Simulation summary

* NiMn2Cl6 [Pnnm]: r²SCAN+U volume 21 Å³/atom
* Sc3Pt2Sn3 [P63/mcm]: r2SCAN volume 20 Å³/atom
* Ac2 Ni1 O6 Tc1 [No. 127]: r²SCAN+U volume 13 Å³/atom
* pyrite iridium ditelluride: r2SCAN volume 23 Å³/atom; vs experiment: IrTe2 (C2): volume 23.77 Å³/atom (100 K, diffraction)
* Au1 Cl2 Li1 [No. 132]: r2SCAN volume 26 Å³/atom
* KPdCrF6 [P-31c]: r²SCAN+U volume 16 Å³/atom
* Cr1 Cu1 F6 [No. 148]: r2SCAN volume 11 Å³/atom
* Ga1 La1 Ni4 [No. 65]: r²SCAN+rVV10 volume 14 Å³/atom